Simulation summary

[DFT (PBEsol)] Ca2SrZr3O9 (P4/mmm) (remark: doubtful: it includes the strain energy of another functional's geometry): formation energy = -3.25 eV/atom
[DFT (PBEsol)] In5BN6 (P31m) (remark: doubtful: it includes the strain energy of another functional's geometry): formation energy = -0.22 eV/atom
[r2SCAN meta-GGA] Pd4GeSi (P-6m2) (remark: doubtful: it includes the strain energy of another functional's geometry): formation energy = -0.42 eV/atom
[DFT-LDA] MgZnGeSb2 (P-6m2): formation energy = 0.10 eV/atom
[rev-vdW-DF2] W3O5Se4 (Amm2): formation energy = -1.09 eV/atom
[DFT (PBEsol)] Cu6P3As (R-3m): formation energy = 0.11 eV/atom
[DFT (PBEsol)] Al3NPAs (P3m1) (remark: doubtful: it includes the strain energy of another functional's geometry): formation energy = -0.53 eV/atom
[r2SCAN meta-GGA] CsKMgTe2 (P-4m2): formation energy = -0.90 eV/atom
[MACE-MPA-0 (machine-learned potential)] CrRuCl3Br3 (R3) (remark: doubtful: it includes the strain energy of another functional's geometry): formation energy = -0.82 eV/atom
[MACE-MPA-0 (machine-learned potential)] Mg2CdZn3Se6 (P3m1): formation energy = -0.87 eV/atom
[rev-vdW-DF2] Al2Ga3N3As2 (R3m): formation energy = -0.22 eV/atom
[r2SCAN meta-GGA] Pb2NbSnO6 (P4/mmm): formation energy = -1.88 eV/atom
[r2SCAN meta-GGA] Sr2Pd2Mg (C2/c): formation energy = -0.58 eV/atom
[SevenNet-0 (machine-learned potential)] NbW3 (P2/m): formation energy = -0.14 eV/atom
[SevenNet-0 (machine-learned potential)] Lu2YN3 (Immm): formation energy = -1.86 eV/atom
[DFT (PBEsol)] V3Co2NiSi3 (P3m1) (remark: doubtful: it includes the strain energy of another functional's geometry): formation energy = -0.34 eV/atom
[r2SCAN meta-GGA] SbNb2AsO10 (Pm): formation energy = -2.02 eV/atom
[r2SCAN meta-GGA] Pb2SnTiO6 (R3m) (remark: doubtful: it includes the strain energy of another functional's geometry): formation energy = -2.13 eV/atom
[PET-OMat-S (machine-learned potential)] HfZrCN (P3m1): formation energy = -1.27 eV/atom
[PET-MAD-S 1.6 (machine-learned potential)] TiCu (R-3m): formation energy = 0.12 eV/atom [measured: TiCu (P4/nmm): formation enthalpy -19.2 kJ/mol (powder, high-temperature calorimetry)]
[DFT (PBEsol)] AuCuSn2 (Pnnm): formation energy = -0.14 eV/atom
[PBE+D3(BJ)] Ga4SeS3 (P3m1): formation energy = -0.67 eV/atom
[rev-vdW-DF2] Sb2Ga3N3As2 (R3m): formation energy = -0.15 eV/atom
[r2SCAN meta-GGA] TlSrWNbO6 (F-43m): formation energy = -2.49 eV/atom